| Crystal | Space group | Case | Functional | Result | experiment |
|---|---|---|---|---|---|
| B4C | Cm | - | a calculation of effective masses (r²SCAN on HSE06's structure, without spin-orbit coupling) | holes' distance to the next band at their edge 1.27 eV | - |
| trigonal SrGeTeO6 | P312 | - | HSE06 | computed least direct gap 5.43 eV; density 5.25 g/cm³; energy above competing phases -64 meV/atom | - |
| trigonal GaAl2P3 | P3m1 | - | HSE06 | computed band gap 2.23 eV | - |
| cubic PdAsSe | P213 | - | r²SCAN | spread of the superconducting gap over the Fermi surface in r2SCAN, with any correction for spin-orbit coupling 33 %; London penetration depth without defects in r2SCAN, with any correction for spin-orbit coupling 68 nm; coherence length without defects in r2SCAN, with any correction for spin-orbit coupling 247 nm; product of λ and the phonons' mean square energy 182 meV²; logarithmic mean energy of the phonons that couple in r2SCAN, with any correction for spin-orbit coupling 16.1 meV | - |
| orthorhombic K4GeSe4 | Pnma | - | r²SCAN+rVV10 | computed band gap 2.00 eV | K4GeSe4 (cubic): band gap 2.46 eV |
| alpha-SnSe | Pnma | - | evGW0 | computed band gap 1.34 eV | band gap 0.83 eV (orthorhombic Pnma layered, 295 K, near-infrared absorption spectroscopy) |
| In3O3(BO3) | Cm | - | r²SCAN | volume 12.1 Å³/atom | - |
| cubic CaMgNi4 | F-43m | - | r²SCAN, from the optical spectrum | plasma energy of the free electrons 3.36 eV | - |
| orthorhombic Cu2CdSiTeS3 | Pmn21 | temperature: 300 | r²SCAN | lattice thermal conductivity in its best direction at 300 K by the Boltzmann equation in r2SCAN 2.94 W/(m K); mean lattice thermal conductivity with one isotope of each element at 300 K by the Boltzmann equation in r2SCAN 2.64 W/(m K); share of the heat-carrying phonons' scattering that is by four-phonon collisions at 300 K by the Boltzmann equation in r2SCAN 13.1 %; free path beyond which half of the heat is carried at 300 K by the Boltzmann equation in r2SCAN 127.6 nm; lattice thermal conductivity along a at 300 K by the Boltzmann equation in r2SCAN 2.74 W/(m K); lattice thermal conductivity along b at 300 K by the Boltzmann equation in r2SCAN 2.18 W/(m K) | - |
| Tb2IrZn | P21/m | - | r²SCAN | plasma energy in r2SCAN 3.57 eV; resistivity at 300 K of a square wire 8 nm wide in r2SCAN 47.0 μΩ cm; phonon-limited resistivity at 77 K by Ziman's formula in r2SCAN 9.84 μΩ cm; Drude lifetime of the electrons at 300 K in r2SCAN 8.2 fs; rise of the phonon-limited resistivity with temperature at 300 K in r2SCAN 0.344 % per K; ratio of the highest to the lowest resistivity by direction 2.08 | - |
| orthorhombic LiCrTiO4 | Imma | - | r²SCAN+U | net magnetic moment 0.00 μB/atom | - |
| tetragonal Co2Ni4Cu | I4/mmm | - | r²SCAN | largest atomic moment 2.01 μB; magnetisation 0.99 T; size of the spin polarisation at Fermi level 62 %; lead of parallel spins over the best other order 5 meV per magnetic atom | - |
| tetragonal Bi2OS2 | P4/nmm | - | strained cells' stresses (r²SCAN+rVV10) | longitudinal modulus, as AMSET was given it 113 GPa | - |
| cubic Tl2B12H12 | Fm-3 | - | r²SCAN+rVV10 | density 3.10 g/cm³; energy above competing phases -138 meV/atom; cohesive energy 4.39 eV/atom | - |
| rhombohedral CaGeTe2 | R-3m | temperature: 300, bands: hse06, carriers: electrons, doping: 19 | phonons at Γ and the response to a field (r²SCAN) | static permittivity, as AMSET was given it 95.3; polar phonon's effective energy 20 meV | - |
| orthorhombic Lu2UO6 | Immm | - | r²SCAN | lattice thermal conductivity along a at 300 K by the Boltzmann equation in r2SCAN 8.13 W/(m K); lattice thermal conductivity along b at 300 K by the Boltzmann equation in r2SCAN 8.48 W/(m K); lattice thermal conductivity along c at 300 K by the Boltzmann equation in r2SCAN 8.16 W/(m K); free path beyond which half of the heat is carried at 300 K by the Boltzmann equation in r2SCAN 22.9 nm; mean lattice thermal conductivity with one isotope of each element at 300 K by the Boltzmann equation in r2SCAN 8.26 W/(m K); share of the heat-carrying phonons' scattering that is by four-phonon collisions at 300 K by the Boltzmann equation in r2SCAN 5.1 % | - |
| Ta4Nb4Ru | I4/mmm | (310) surface | r²SCAN+rVV10 | work function 3.89 eV | - |
| Zr3Fe8Sn | R3m | - | r²SCAN+DMFT at 600 K with a fixed double counting, paramagnetic, from the conductivity under 0.5 eV | plasma energy of the conductivity under 0.5 eV by DMFT 4.23 eV | - |
| monoclinic NbSe2I2 | C2/m | - | HSE06 | computed band gap 1.79 eV | - |
| rhombohedral Sc3Rh4Al | R-3m | - | r²SCAN | resistivity at 300 K of a square wire 8 nm wide in r2SCAN, with any correction for spin-orbit coupling 60.9 μΩ cm; Drude lifetime of the electrons at 300 K in r2SCAN, with any correction for spin-orbit coupling 63.8 fs; phonon-limited resistivity at 77 K by Ziman's formula in r2SCAN, with any correction for spin-orbit coupling 1.65 μΩ cm; plasma energy in r2SCAN, with any correction for spin-orbit coupling 2.51 eV; rise of the phonon-limited resistivity with temperature at 300 K 0.377 % per K; ratio of the highest to the lowest resistivity by direction in r2SCAN, with any correction for spin-orbit coupling 1.19 | - |
| rhombohedral Y2Ir9B6 | R-3m | - | r²SCAN | density 13.96 g/cm³; energy above competing phases 14 meV/atom; cohesive energy 7.08 eV/atom; states at Fermi level 0.18 per eV per atom | - |
| orthorhombic Ca2AuN | Cmcm | - | r²SCAN | density 6.15 g/cm³; energy above competing phases -38 meV/atom; cohesive energy 4.01 eV/atom; states at Fermi level 0.08 per eV per atom | - |
| tetragonal KAlTe2 | I4/mcm | - | r²SCAN | shear modulus 13.9 GPa; Young's modulus 34.2 GPa | - |
| orthorhombic BaLaGa3O7 | Cmm2 | - | r²SCAN | lattice thermal conductivity in its best direction at 300 K by the Boltzmann equation in r2SCAN 1.97 W/(m K) | - |